Crystal & Space group & System & expt. & Theory & Computed bandgap [eV] \\
\hline
tetragonal TiPbO$_{3}$ & - & - & - & HSE03 & 2.63 \\
W$_{2}$InAgO$_{8}$ & P2/c, no. 13 & -2.4% biaxial strain parallel to (001), zero out-of-plane strain & W2InAgO8 (P2/c): band gap 3.12 eV (nanostructure, UV-vis diffuse reflectance) & DFT (PBEsol) & 1.76 \\
SnMgO$_{2}$ & P4mm, no. 99 & at a pressure of 4 GPa & - & PBE0@PBE & 2.24 \\
Hf2CrN3 & C2/m & Immm order & - & DFT (PBE) & 0.00 \\